crystal & symmetry & system & experiment & theory & remark & result \\
\hline
MgCdSe$_{2}$ & P3m1 & - & - & OFR2 & - & calculated widest gap in the density of states around E$_{F}$ 1.315 eV; calculated energy separation between the highest filled and lowest empty states 1.315 eV \\
RbLaSiC$_{4}$N$_{8}$ & I-4 & neutral N monovacancy (V$_\text{N}$) (3-fold site), 30-atom cell & - & HSE06 & - & calculated widest gap in the density of states around E$_{F}$ 3.106 eV; calculated energy separation between the highest filled and lowest empty states 1.641 eV; total magnetization of the cell 1 μB; highest spin magnetic moment among all atomic sites 0.203 μB \\
WCl$_{3}$Br & Immm & - & - & rev-vdW-DF2 & - & calculated widest gap in the density of states around E$_{F}$ 0.903 eV; calculated energy separation between the highest filled and lowest empty states 0.097 eV \\
post-perovskite MgSiO$_{3}$ & - & - & MgSiO3 (enstatite, Pbca): band gap = 8.8 eV (300 K, normal-incidence specular reflectance) & DD-RSH-CAM & - & calculated widest gap in the density of states around E$_{F}$ 8.989 eV; calculated energy separation between the highest filled and lowest empty states 8.989 eV \\
In$_{6}$Ga$_{2}$TeSe$_{7}$ & - & sheet & - & AM05 & - & calculated widest gap in the density of states around E$_{F}$ 1.562 eV; calculated energy separation between the highest filled and lowest empty states 1.562 eV \\
CaTiO$_{3}$ & R-3 & - & CaTiO3 (Pnma): band gap = 3.5 eV (powder) & r²SCAN & - & calculated widest gap in the density of states around E$_{F}$ 4.148 eV; calculated energy separation between the highest filled and lowest empty states 4.148 eV \\
tetragonal GeO$_{2}$ & - & Te atom occupying a Ge lattice site (Te$_\text{Ge}$), 12.5% Te & undoped GeO2 (rutile, P42/mnm): band gap = 4.68 eV (10 K, optical absorption) & LAK & - & calculated widest gap in the density of states around E$_{F}$ 1.145 eV; calculated energy separation between the highest filled and lowest empty states 1.145 eV \\
Hf$_{4}$S$_{5}$Se$_{3}$ & P3m1 & - & - & DSH & - & calculated widest gap in the density of states around E$_{F}$ 1.636 eV; calculated energy separation between the highest filled and lowest empty states 1.636 eV \\
MgZn$_{7}$S$_{4}$Se$_{4}$ & P1 & - & - & N12 & - & calculated widest gap in the density of states around E$_{F}$ 1.887 eV; calculated energy separation between the highest filled and lowest empty states 1.887 eV \\
Cs2Ba3Cu2Sb2S10 & P-1 & Br substituting for S (site 1 of 5), 1 in 20 & - & DD-r2SCANH & - & calculated widest gap in the density of states around E$_{F}$ 1.755 eV; calculated energy separation between the highest filled and lowest empty states 1.755 eV; total magnetization of the cell 1 μB; highest spin magnetic moment among all atomic sites 0.456 μB \\
Na3TeF & Pm-3m & - & - & DD-RSH-CAM & - & calculated widest gap in the density of states around E$_{F}$ 4.001 eV; calculated energy separation between the highest filled and lowest empty states 4.001 eV \\
Hf2TiN2O3 & Amm2 & - & - & HSE06 & - & calculated widest gap in the density of states around E$_{F}$ 3.256 eV; calculated energy separation between the highest filled and lowest empty states 3.256 eV \\
Fr$_{3}$FeF$_{6}$ & Fm-3m & Mn atom occupying a Fe lattice site (Mn$_\text{Fe}$), 1 in 4 & - & HSE06 & doubtful & calculated widest gap in the density of states around E$_{F}$ 2.502 eV; calculated energy separation between the highest filled and lowest empty states 2.502 eV \\
ScAgP2Se6 & - & Bi substituting for Se in a sheet, 1 in 18 & - & HSE06 & - & calculated widest gap in the density of states around E$_{F}$ 1.485 eV; calculated energy separation between the highest filled and lowest empty states 0.000 eV \\
tetradymite-type Sb$_{2}$SeTe$_{2}$ & R-3m & Bi atom occupying a Sb lattice site (Bi$_\text{Sb}$), 1 in 14 & undoped Sb2SeTe2 (R-3m): band gap = 0.34 eV (296 K, optical transmission) & GLLB-SC & - & calculated widest gap in the density of states around E$_{F}$ 0.302 eV; calculated energy separation between the highest filled and lowest empty states 0.302 eV \\
BiAsSe3 & R3m & Ni substituting for As, 1 in 7 & - & r2SCAN+rVV10 & doubtful: the moment doesn't fit the electron count, so bands are partly filled on this k-mesh & calculated widest gap in the density of states around E$_{F}$ 0.849 eV; calculated energy separation between the highest filled and lowest empty states 0.000 eV \\